RPBE run on NZP-type RbTi2(PO4)3 finished: G_iso = 54.6 GPa, orientation-averaged Young's modulus = 140 GPa, ν (polycrystalline) = 0.280, elastic tensor component C11 = 155 GPa, elastic tensor component C12 = 59.8 GPa, elastic tensor component C13 = 85.2 GPa
r²SCAN run on BaZnOS (barium zinc oxysulfide) (Cmcm, No. 63) finished: unit-cell parameter a = 3.952 Å, lattice constant b = 12.915 Å, cell length c = 6.126 Å; vs measured: a = 3.962, b = 12.854, c = 6.117 Å (240 K, diffraction, on the paper's own axes)
optB88-vdW run on In4Te3 (tetraindium tritelluride) (Pnnm, No. 58) finished: computed Eg^dir = 0.10 eV; vs measured: band gap 0.48 eV
r²SCAN+rVV10 run on LaNi12B6 (Cmc21) finished: E_coh = 5.72 eV/atom
HSE06+D3 run on tetragonal tungsten monoboride finished: atomic volume = 10.0 Å³/atom; vs measured: volume 10.27 Å³/atom (diffraction)
revTPSS run on Ca1 Fe1 O6 Si2 (C2/c, No. 15) finished: atomic volume = 11.3 Å³/atom; vs measured: volume 11.27 Å³/atom (298 K, diffraction)
GGA-PBE run on C15 HfCo2 finished: E_f = -0.37 eV/atom; vs measured: formation enthalpy -118 kJ/mol (by direct synthesis calorimetry)
PET-MAD (a learned potential that was trained on r²SCAN), at its own relaxed structure and not DFT's run on beta-Ga2O3 (C2/m) finished: atomic volume = 10.5 Å³/atom; vs measured: volume 10.44 Å³/atom (273 K, diffraction)
HSE06+D3 run on ureyite (NaCrSi2O6) finished: atomic volume = 10.3 Å³/atom; vs measured: volume 10.47 Å³/atom (diffraction)
PBE+D3 run on cubic Cs2KMnF6 finished: unit-cell parameter a = 9.113 Å; vs measured: a = 9.067 Å (single crystal, single-crystal X-ray diffraction)
vdW-DF3-opt2 run on cubic Y2O3 (Ia-3) finished: computed band gap = 4.08 eV; vs measured: band gap 5.6 eV (approximate)
HSE run on B2 ScPd finished: unit-cell parameter a = 3.296 Å; vs measured: a = 3.283 Å (CsCl type)
rev-vdW-DF2 run on Mo3 Ni2 O8 (P63mc, No. 186) finished: unit-cell parameter a = 5.757 Å, cell length c = 9.809 Å; vs measured: a = 5.747, c = 9.863 Å (15 K, neutron powder diffraction)
PBE0 run on rocksalt rubidium fluoride finished: E_f = -2.75 eV/atom; vs measured: formation enthalpy -558 kJ/mol, or -2.89 eV/atom (298 K, thermochemical tables)
r²SCAN+rVV10 run on ilmenite NiTiO3 (R-3) finished: m_spin(Ni) = 1.62 μB; vs measured: ordered moment 2.25 μB (ilmenite, for Ni)
r²SCAN run on CaV2O6 (calcium metavanadate) (C2/m, No. 12) finished: unit-cell parameter a = 10.126 Å, lattice constant b = 3.641 Å, cell length c = 7.143 Å, angle β between lattice vectors a and c = 103.56 degrees; vs measured: a = 10.063, b = 3.674, c = 7.04 Å (powder, synchrotron X-ray diffraction, on the paper's own axes)
r²SCAN with spin-orbit coupling, by independent particles and with the shift to HSE06's gap, at 589 nm run on CaWO4 (calcium wolframate) (I41/a, No. 88), geometry optimized with r2SCAN finished: real part of the refractive index = 2.01, optical anisotropy Δn = 0.0454; vs measured: refractive index 1.918 (scheelite, at 589 nm), size of the birefringence 0.017 (scheelite, at 589 nm)
HSE06+D3 run on C49 zirconium disilicide (remark: perhaps far from converged in the k-mesh) finished: G_iso = 120 GPa, orientation-averaged Young's modulus = 283 GPa, ν (polycrystalline) = 0.183, elastic tensor component C11 = 282 GPa, elastic tensor component C12 = 89.9 GPa, elastic tensor component C13 = 108 GPa; vs measured: Young's modulus 270 GPa (orthorhombic), Poisson's ratio 0.22
HSE06+D3 run on RbSn2Br5 (I4/mcm) finished: atomic volume = 30.8 Å³/atom
vdW-DF-cx run on C15 ZrCr2 finished: incompressibility = 192 GPa; vs measured: bulk modulus 162 GPa (C15)
optB86b-vdW run on hafnium nickel stannide half-Heusler finished: incompressibility = 136 GPa
HSE run on spinel zinc chromite, at the r2SCAN-D3 optimized geometry (remark: on the structure from r²SCAN+D3) finished: high-frequency relative permittivity = 4.36
PBE0 run on D022 VPt3 finished: net magnetic moment μ = 0.28 μB/atom; vs measured: saturation moment per atom 0.025 μB (4.2 K, high-field magnetization to 150 kOe)
LAK run on Ge3 Nb5 (I4/mcm, No. 140) finished: E_f = -0.54 eV/atom